Simulation summary

## AgCu2Al [P-3m1]
PBEsol results
elastic-constant Debye temperature TD: 331.9 K

## Nowotny–Juza LiZnAs, pressure: 4 GPa
PET-MAD-S 1.6+D3(BJ) (machine-learned potential) results
V/N: 15.7 Å^3/atom

## ZrHfCN [P4/mmm]
r2SCAN results
C13: 108.8 GPa
C33: 565.9 GPa
C44: 183.2 GPa
ħω_p (directional average): 6.346 eV
in-plane Drude plasma frequency: 6.211 eV
c-axis Drude plasma frequency: 6.609 eV

## B3 AlAs, uniaxial [111] strain of +1%
PBEsol results
speed of sound (longitudinal, polycrystalline): 5.783 km s⁻¹
S-wave velocity of the polycrystalline material: 3.280 km s⁻¹
elastic-constant Debye temperature TD: 382.0 K
measured: unstrained AlAs (F-43m): longitudinal speed of sound 5.7 km/s (approximate, derived from GaAs/AlAs superlattice line frequencies with elastic model, along growth axis, Raman folded acoustic phonons), Debye temperature 416 K (single crystal)

## AlCu3 [P-6m2, hexagonal], using the NiCu3 cell parameters
PBEsol results
ρab (phonon-limited, 300 K): 2.758 micro-ohm cm
c-axis electron-phonon resistivity at room temperature: 2.160 micro-ohm cm
conduction-electron mean free path at room temperature: 37.19 nm

## HfNbC2 [P4/mmm, tetragonal], using the TaNbC2 cell parameters
r2SCAN results
ρab (phonon-limited, 300 K): 19.08 micro-ohm cm
c-axis electron-phonon resistivity at room temperature: 12.90 micro-ohm cm
electron-phonon coupling constant λ: 0.612
conduction-electron mean free path at room temperature: 6.584 nm

## AlBP2 [P3m1, trigonal], +1% (11-20) biaxial strain, out-of-plane dimension fixed
PBEsol results
ΔE vs. the undeformed cell: 2.842 meV atom⁻¹
direction-averaged in-plane stress σip (positive for tension): 2.852 GPa

## LaAu2B2 [I4/mmm, tetragonal], using the LaCo2B2 cell parameters
optB88-vdW results
DOS within ~0.2 eV of EF: 0.453 states/eV per atom

## InAuPdSn [P3m1]
PBE results
DOS within ~0.2 eV of EF: 0.531 states/eV per atom
average band velocity magnitude at EF: 7.666 10⁵ m/s

## In2GaPAs2 [I-4m2]
SevenNet-0 (machine-learned potential) results
remark: without LO-TO splitting
highest optical phonon frequency at Γ: 299 1/cm

## Ta3HfC4 [I4/mmm, tetragonal], using the Ta3NbC4 cell parameters
r2SCAN results
DOS within ~0.2 eV of EF: 0.265 states/eV per atom

## TaNbC2 [P-4m2]
PET-OMAD-S (machine-learned potential) results
K0: 220 GPa

## gamma-TiCu [P4/nmm]
PET-OMAD-S (machine-learned potential) results
remark: without LO-TO splitting
highest optical phonon frequency at Γ: 304 1/cm

## Si2N2O [Cmc21], +1% uniaxial strain along [010]
PBEsol results
V/N: 12.1 Å^3/atom
measured: unstrained Si2N2O (Cmc21): volume 11.82 Å³/atom (diffraction)

## KS3Br [R3m, rhombohedral]
r2SCAN results
V/N: 32.5 Å^3/atom

## zinc-blende BeS [F-43m], +3% uniaxial strain along [111]
PET-OMAD-S (machine-learned potential) results
lowest q = 0 optical phonon frequency ν_opt (minus sign if imaginary): 540.6 1/cm